DFT results

[HSE06] B1 strontium monotelluride: calculated minimum direct band gap = 3.29 eV [measured: smallest direct gap 3.6 eV (optical spectroscopy)]
[HSE06] Cs3NaO8Ru2 (P-3m1, no. 164): calculated minimum direct band gap = 2.64 eV
[HSE06] barium aluminum borate difluoride (P6_3/m, no. 176): calculated minimum direct band gap = 8.52 eV [measured: BaAl(BO3)F2 (P-62c): optical gap 7.52 eV (UV absorption edge)]
[HSE06+D3] La3MoS6 (P2_1/m, no. 11): calculated minimum direct band gap = 1.22 eV, crystal density = 5.41 g/cc
[r2SCAN] Ca2SiSnTe6 (Pnma, no. 62): calculated minimum direct band gap = 0.28 eV
[r2SCAN] AuGa2InO6 (Cm, no. 8): calculated minimum direct band gap = 0.82 eV
[HSE06] barium cuprate (Pnma, no. 62): calculated minimum direct band gap = 3.20 eV, crystal density = 5.96 g/cc, signed distance to the hull of all other phases (positive above) = 47 meV atom⁻¹
[HSE06] AlGa3O6 (P-1, no. 2): calculated minimum direct band gap = 4.66 eV [measured: Al0.5Ga1.5O3 (alloy, monoclinic beta, C2/m): band gap 5.15 eV (film, XPS energy loss onset)]
[HSE06] As2CaCu2Mg (R-3m, no. 166): calculated minimum direct band gap = 0.93 eV
[r2SCAN] Na4WSe4S (P-1): calculated minimum direct band gap = 1.30 eV
[HSE06] In2PbTe4 (P4/nbm, no. 125): calculated minimum direct band gap = 1.17 eV
[r2SCAN+U+rVV10] Bi2CoCuO6 (I4/m, no. 87): calculated minimum direct band gap = 0.79 eV